Calculated properties

We ran DFT (PBEsol) on hexagonal FeNaN in #186 and found that its V/N is 12 A^3/atom. We ran DFT (PBE) on a sheet of InI (-1.6% biaxial strain in its plane) and found that its calculated E_gap is 2.0 eV. We ran DFT (PBE) on GdH3O3 in P63/m (+1% biaxial strain in the (0001) plane, other dimensions held) and found that its calculated E_gap is 3.2 eV. We ran CHGNet 0.3.0 (machine-learned potential) on hexagonal Fe3Mn3Ge2 in #187 (uniaxially strained by -1.5% along [0001]) and found that its energy relative to the unstrained structure is 0.751 meV/atom and its applied uniaxial stress (σ > 0 for tension) is -1.509 GPa. When hcp Ru in P63/mmc (+0.75% biaxial strain in the (10-10) plane) is calculated with DFT (PBE), the V/N is 14 A^3/atom. In the lab, unstrained Ru (P63/mmc) shows a volume of 13.55 Å³/atom (diffraction). We ran DFT (PBE) on GaAl3 in C2/m (+3% biaxial strain in the (001) plane) and found that its V/N is 18 A^3/atom. We ran rigid-ion Morse (force field) on rhombohedral zinc metasilicate in #161 and found that its V/N is 9 A^3/atom. In experiments on ZnSiO3 (C2/c), the volume is 11.05 Å³/atom (diffraction). When trigonal Cr2SSe in #156 (lattice parameters set to Mn2SSe values) is calculated with HSE06 hybrid DFT, the calculated E_gap is 0.0 eV.